Computed values

Calculations on ordered W0.75Mo0.25S2 in P-6m2 (pressure: 4 GPa) with GFN1-xTB (tight binding) yield a mean atomic volume of 16 A^3/atom.
Calculations on AlB5P6 in P-62m (at 2 GPa) with PBE0@PBE yield a calculated minimum direct band gap of 1.447 eV.
Calculations on ordered Ta0.25Nb0.75O2 in P2/m with PBEsol yield a density of states N(E) averaged over approximately EF ± 0.4 eV of 0.444 states/eV per atom.
With PET-OMat-S (machine-learned potential), we obtain for Ge2SiN4 in Cc (-1.5% (001) biaxial strain, out-of-plane dimension fixed) a strain energy per atom of 7.978 meV/atom and a mean in-plane stress σ∥ (positive = tensile) of -8.005 GPa.
Calculations on Mn3P2O10 in P21/c with PBE+U yield an E_form of -2.3 eV atom⁻¹.
With WC, we obtain for FeNi3S8 in R-3 a calculated band gap Eg of 0.0 eV.
With PBE+U, we obtain for Eu2Cu5Si8 in P-3m1 a magnetization M of 0.9 Bohr magnetons per atom.
Calculations on GeSiN2O in Cc (biaxial ε∥ = +1%, (001) plane) with MACE-MPA-0 (machine-learned potential) yield a mean atomic volume of 13 A^3/atom.
With PBE+D3(BJ), we obtain for VSSe in P3m1 (cell parameters taken from MoSSe) a magnetization M of 0.3 Bohr magnetons per atom.
With MEAM (force field), we obtain for CrFeNi2 in Pmmm an isotropic shear modulus μ (Hill approximation) of 62.72 GPa and a Hill Young's modulus EH of 169.1 GPa.
Experiment gives unstrained GaAs0.4P0.6 (alloy, F-43m) a band gap of 2.1 eV (300 K). Calculations on Ga5P3As2 in R3m (on the lattice of Al5P3As2) with r²SCAN yield a calculated band gap Eg of 1.3 eV.
Calculations on ordered PdNiSi0.5Ge1.5 in Pm (biaxial ε∥ = +2%, (001) plane) with PBEsol yield a maximum first-shell bond length around palladium of 2.940 Å and an out-of-plane strain normal to (001) of -2.267 %.
Calculations on Co3NiCu3Zn in P-6m2 with PBEsol yield a unit-cell parameter a of 4.974 Å, a unit cell dimension c of 4.141 Å, a mass density of 9.198 g/cm³ and an average distance from each atom to its closest neighbor of 2.464 Å.
With PBE, we obtain for LiAlO2 in P63/mmc (remark: without LO-TO splitting) a highest phonon wavenumber at q = 0 (without LO–TO splitting) of 956 1/cm.
When unstrained Sn (I41/amd) is measured, the volume is 27.06 Å³/atom (298 K, diffraction). Calculations on fcc elemental tin (+1.2% uniaxial strain parallel to [111]) with GFN1-xTB (tight binding) yield a mean atomic volume of 20 A^3/atom.
Calculations on copper thiochromite in Fd-3m (pressure: 5 GPa) with PBEsol yield a density of states N(E) averaged over approximately EF ± 0.4 eV of 0.401 states/eV per atom, a degree of spin polarisation around EF of 79.00 % and a maximum atom-resolved spin moment of 2.478 Bohr magnetons.
Experiment gives ThNi2Si2 (I4/mmm) a volume of 15.87 Å³/atom (diffraction). Calculations on ThNi2Si2 in I4/mmm with PBEsol yield a mean atomic volume of 15 A^3/atom.
With SevenNet-0 (machine-learned potential), we obtain for ordered Sn0.25Si1.75GeC in P3m1 (pressure: 20 GPa) (remark: doubtful: it relaxed to a cell whose proportions differ from the given one's by over 8%) a mean atomic volume of 13 A^3/atom.
With PBE, we obtain for Sc2InN3 in Immm a bulk modulus B of 184 GPa.
With PBE, we obtain for Hg3PbTe4 in Cm a mean atomic volume of 38 A^3/atom.
Experiment gives InP (F-43m) a volume of 25.27 Å³/atom (diffraction). Calculations on cubic indium(III) phosphide in F-43m with PBEsol yield a mean atomic volume of 25 A^3/atom.
With PBEsol, we obtain for YInSc2O6 in R32 a conduction-band effective mass of 0.42 m0.
With PBE, we obtain for LiPt2Sn in P63/mmc (biaxial ε∥ = +1.5%, (0001) plane) a mean atomic volume of 18 A^3/atom.
With PBEsol+U, we obtain for Mg3Zn2CdS3Se3 in P31m a calculated minimum direct band gap of 1.923 eV.
With PBE, we obtain for W3VS7Se in P3m1 a magnetization M of 0.1 Bohr magnetons per atom.
With r²SCAN, we obtain for Ca2TaO4 in Cmce an E_form of -3.1 eV atom⁻¹.
With SevenNet-l3i5 (machine-learned potential), we obtain for ordered NaTa0.5Nb0.5O3 in R3 a lowest q = 0 optical phonon frequency ν_opt (minus sign if imaginary) of 71.29 1/cm.
With PBE, we obtain for Y2ZnO4 in R3m (biaxial ε∥ = -1.5%, (11-20) plane) a strain energy per atom of 3.198 meV/atom and a mean in-plane stress σ∥ (positive = tensile) of -2.127 GPa.
Calculations on Mn2ZnCoGe2 in P-6m2 with optB88-vdW yield a magnetization M of 0.9 Bohr magnetons per atom.
With PBE, we obtain for PbSi3Ge4 in Pm an average Pb-site bond length (4 nearest neighbors) of 2.638 Å.
With r²SCAN, we obtain for SnMoS3Se in P3m1 a calculated band gap Eg of 0.0 eV.
Measurements on unstrained SiC (8-layer polytype, P63mc) find a volume of 10.34 Å³/atom (diffraction). With GFN1-xTB (tight binding), we obtain for 8H-SiC in P63mc (+1.5% uniaxial strain along [11-20]) a mean atomic volume of 11 A^3/atom.